{"formula": "Ge3Sb4", "sg": "Fd-3m", "xc": "DFT-HSE06", "computed band gap [eV]": 0.0}
{"formula": "InGaNAs", "sg": "R3m", "case": "-1.2% biaxial strain in the (0001) plane", "xc": "DFT-PBE", "computed band gap [eV]": 0.0}
{"formula": "BST 50/50 (BaSrTi2O6)", "sg": "P4/mmm", "xc": "HSEsol", "computed band gap [eV]": 3.1, "lab value": "Ba0.5Sr0.5TiO3 (alloy, Pm-3m): optical gap 3.2 eV (film, spin-coated at 8000 rpm on Si, annealed at 850 C, Tauc plot from reflectance)"}
{"formula": "KTaO2S", "sg": "P4/mmm", "xc": "DFT-HSE06", "computed band gap [eV]": 1.3}
{"formula": "W2Mo2S7Se", "sg": "P3m1", "case": "-0.5% biaxial strain in the (0001) plane", "xc": "vdW-DF-cx", "computed band gap [eV]": 0.7}
{"formula": "hafnium(IV) chloride (HfCl4)", "sg": "P2/c", "xc": "PBE0@PBE", "computed band gap [eV]": 6.2}
{"formula": "magnesium silicon nitride (MgSiN2)", "sg": "R3m", "xc": "DFT-PBEsol", "computed band gap [eV]": 1.5, "lab value": "MgSiN2 (Pna21): band gap 5.6 eV (X-ray emission and absorption)"}
{"formula": "carbon (C)", "case": "2D form, +1% biaxial strain in its plane", "xc": "GFN1-xTB (tight binding)", "computed band gap [eV]": 0.0}
{"formula": "Ta2W2Se5Te3", "sg": "P3m1", "xc": "rev-vdW-DF2", "computed band gap [eV]": 0.0}
{"formula": "HfSnSSe3", "sg": "P3m1", "xc": "revPBE", "computed band gap [eV]": 0.5}
{"formula": "Al3B3N5P", "sg": "P3m1", "xc": "DFT-HSE06", "computed band gap [eV]": 1.8}
{"formula": "Li2FeNi3O8", "sg": "R-3m", "case": "+0.75% biaxial strain in the (0001) plane", "xc": "DFT (LDA)", "computed band gap [eV]": 0.0}
{"formula": "chalcopyrite CuGaTe2", "sg": "I-42d", "case": "-0.8% biaxial strain in the (001) plane", "xc": "PW91", "computed band gap [eV]": 0.2, "lab value": "unstrained CuGaTe2 (chalcopyrite, I-42d): band gap 1.18 eV"}
{"formula": "SnGe3Si2N8", "sg": "Pm", "xc": "DFT-PBEsol", "computed band gap [eV]": 2.2}
{"formula": "Li2NbBiO6", "sg": "R-3", "case": "-3% biaxial strain in the (11-20) plane", "xc": "LDA (VWN)", "computed band gap [eV]": 1.6}
{"formula": "Al6Se7", "sg": "P2_1/m", "xc": "DFT-PBEsol", "computed band gap [eV]": 0.0}
{"formula": "monoclinic caustic soda", "case": "-2% uniaxial strain along [100]", "xc": "r²SCAN+D3(BJ)", "computed band gap [eV]": 3.4}
{"formula": "GeSi5N8", "sg": "Pm", "case": "+2% uniaxial strain along [100], other dimensions held", "xc": "HSE06@PBE", "computed band gap [eV]": 5.3}
{"formula": "orthorhombic tridymite (silicon(IV) oxide)", "sg": "C222_1", "case": "-1% biaxial strain in the (001) plane", "xc": "HSE06@PBE", "computed band gap [eV]": 7.3, "lab value": "unstrained SiO2 (amorphous): band gap 8.9 eV (approximate)"}
{"formula": "CoCuZnAl", "sg": "P4mm", "case": "at 8 GPa", "xc": "DFT-PBE", "computed band gap [eV]": 0.0}
{"formula": "Ba2Si3Ge", "sg": "Imm2", "case": "+3% uniaxial strain along [010]", "xc": "optB88-vdW", "computed band gap [eV]": 0.0}
{"formula": "SrAg4SbBi", "sg": "R3m", "xc": "DFT-PBE", "computed band gap [eV]": 0.0}
{"formula": "Sn7Ge3Si2", "sg": "P3m1", "case": "-2.4% uniaxial strain along [1-100]", "xc": "DFT-PBE", "computed band gap [eV]": 0.0}
{"formula": "wurtzite zinc monoselenide", "case": "+2% biaxial strain in the (0001) plane", "xc": "vdW-DF-cx", "computed band gap [eV]": 1.2, "lab value": "unstrained ZnSe (wurtzite, P63mc): band gap 2.8 eV"}
{"formula": "wurtzite AlN", "sg": "P63mc", "case": "+0.5% biaxial strain in the (0001) plane", "xc": "DFT-PBEsol", "computed band gap [eV]": 4.0, "lab value": "unstrained AlN (wurtzite, P63mc): band gap 6.28 eV (300 K)"}
{"formula": "Na3Cl2I", "sg": "P-3m1", "case": "+0.8% biaxial strain in the (0001) plane", "xc": "HSE06@PBE", "computed band gap [eV]": 3.9}
{"formula": "MoSSe", "sg": "P-6m2", "case": "+1.6% biaxial strain in the (0001) plane, other dimensions held", "xc": "GW (G0W0 from LDA)", "remark": "doubtful", "computed band gap [eV]": 0.8, "lab value": "MoSSe (Janus 1H monolayer, P3m1): optical gap 1.75 eV (monolayer, 77 K, photoluminescence)"}
{"formula": "germanium monophosphide (GeP)", "case": "2D form", "xc": "DFT-HSE06", "computed band gap [eV]": 2.5}
{"formula": "Cd3ZnS3Se", "sg": "R3m", "case": "+2.4% biaxial strain in the (10-10) plane, other dimensions held", "xc": "DFT-HSE06", "computed band gap [eV]": 2.0}
{"formula": "ditantalum pentoxide (Ta2O5)", "sg": "Cmmm", "case": "started as P2/m", "xc": "PBE0@PBE", "computed band gap [eV]": 4.6, "lab value": "Ta2O5 (phase not stated): band gap 3.9 eV"}
{"formula": "InB7N8", "sg": "Amm2", "case": "at 2 GPa", "xc": "rev-vdW-DF2", "remark": "doubtful: the gap is so narrow that the bands may be crossed or inverted", "computed band gap [eV]": 0.1}
{"formula": "monoclinic NiP2", "sg": "C2/c", "case": "+1.6% biaxial strain in the (100) plane, other dimensions held", "xc": "HSEsol", "remark": "doubtful: the k-points may have missed a band edge, or a crossing of bands", "computed band gap [eV]": 1.2, "lab value": "unstrained NiP2 (C2/c): band gap 0.73 eV (optical absorption edge at room temperature)"}